Computed values

| Compound | Symmetry | System | Theory | Remark | Result | experiment |
|---|---|---|---|---|---|---|
| rhombohedral Ca2NiRh3 | R-3m, rhombohedral | Pt_Ni, 1/4 substitution | PBEsol+DMFT | - | max. long-lived d moment (PM state) 0.169 μ_B; instantaneous d-shell moment (maximum over sites) 1.140 μ_B | - |
| monoclinic antimony sulfoiodide (SbSI) | C2/m, monoclinic | Br_I, 1/12 substitution | OFR2 | doubtful: it includes the strain energy of another functional's geometry | substitutional energy -0.31 eV | - |
| tetragonal SnTi3 (100) | I4/mmm, tetragonal | slab thickness = 4.0 Å | HSE06 | doubtful: it includes the strain energy of another functional's geometry | surface formation energy 1.74 J/m² | - |
| orthorhombic BaMg2O7Ti2 | Cmm2, orthorhombic | - | PBEsol | - | volume 11.5 Å³/atom | - |
| Sr4AlGa5 | Amm2 | - | PET-OMAD-S (machine-learned potential) | - | volume 27.3 Å³/atom | - |
| tetragonal BaCl4Pb (101) | P4/mmm, tetragonal | slab thickness = 16.3 Å | PET-OMat-S (machine-learned potential) | - | surface formation energy 0.14 J/m² | - |
| tetragonal Co3Ti | I4/mmm, tetragonal | - | TASK | doubtful | density of states within about 0.2 eV of the Fermi energy 0.880 states/eV per atom; mean Fermi speed 3.128 10⁵ m/s; spin polarization P close to the Fermi level -68.44 %; largest atomic spin magnetic moment 1.501 μ_B | - |
| CaIn2Ir4Sn4 | - | (001) thin film, ~14 Å thick, indexed on the ordered crystal's axes, outermost Sn replaced by Si | HSE12 | - | density of states within about 0.2 eV of the Fermi energy 0.247 states/eV per atom | - |
| hexagonal barium bromide (10-10) | - | slab thickness = 7.3 Å | PET-OMat-S (machine-learned potential) | - | surface formation energy 0.16 J/m² | - |
| tetragonal NiRh2Ta | P4/mmm, tetragonal | H_i^0, 32-atom cell, chemical potentials of the pure elements | r2SCAN+rVV10 | doubtful: it includes the strain energy of another functional's geometry | formation enthalpy -0.11 eV | - |
| Ti5Mo2C7 | R-3m | V substituting for Ti (site 1 of 3), 20% V | PBEsol | - | density of states within about 0.4 eV of the Fermi energy 0.329 states/eV per atom | - |
| B2 RuV | Pm-3m, cubic | Ir_V, 1/16 substitution | PBEsol | - | substitutional energy 0.10 eV | - |
| palmierite-type Ba3Nb2O8 | R-3m, rhombohedral | Na_Nb, 1/4 substitution | r²SCAN | - | cell spin magnetic moment 4 μ_B; largest atomic spin magnetic moment 0.976 μ_B | - |
| monoclinic Cu2S2SiTe2Zn | C2, monoclinic | Se_S, 1/8 substitution | MACE-MPA-0 (machine-learned potential) | - | substitutional energy 0.16 eV | - |
| NbPt | - | (100) thin film, thickness ~9 Å, V replacing the outermost Nb atoms | LDA (VWN) | - | density of states within about 0.2 eV of the Fermi energy 1.201 states/eV per atom; spin polarization P close to the Fermi level -8.65 %; largest atomic spin magnetic moment 0.270 μ_B | - |
| tetragonal MgScY2 | P4mm, tetragonal | - | r2SCAN+D3(BJ)-ATM | - | density of states within about 0.2 eV of the Fermi energy 1.349 states/eV per atom; mean Fermi speed 2.064 10⁵ m/s | - |
| HgZn4Te5 | Imm2 | (100) surface, 8.7 Å film | HSE03 | doubtful: it includes the strain energy of another functional's geometry | surface formation energy 0.23 J/m² | - |
| rhombohedral Al3Co3Si | R-3m, rhombohedral | Si_Co^0, 28-atom cell, chemical potentials of the pure elements | PET-OMat-S (machine-learned potential) | - | formation enthalpy 2.26 eV | - |
| tetragonal AgNiSc2 | P4/mmm, tetragonal | - | PBEsol | without LO-TO splitting | maximum zone-center phonon frequency (no LO-TO splitting) 253 cm-1 | - |
| hexagonal CoFe2 (11-20) | P-6m2, hexagonal | slab thickness = 7.3 Å | PBEsol | doubtful: the cells may differ in a second way, such as a distortion that only some of them made, so their differences needn't come from the stated change | surface formation energy 3.28 J/m² | - |
| L12 titanium trialuminide | Pm-3m, cubic | - | HSE06 | doubtful: it includes the strain energy of another functional's geometry | E_f -0.41 eV/atom | TiAl3 (I4/mmm): formation enthalpy -147.7 kJ/mol (298 K, direct reaction calorimetry) |
| tetragonal zinc diarsenide (ZnAs2) | P43212, tetragonal | - | HISS | - | calculated band gap E_g 1.99 eV | ZnAs2 (monoclinic, P21/c): band gap 1.05 eV (exciton optical spectroscopy) |
| tetragonal B2C2Sr | I4/mcm, tetragonal | - | PBEsol | - | electron effective mass 0.84 m0 | - |
| tetragonal AuMg2Rh (110) | P4/mmm, tetragonal | slab thickness = 13.7 Å | WC | - | work function 4.10 eV | - |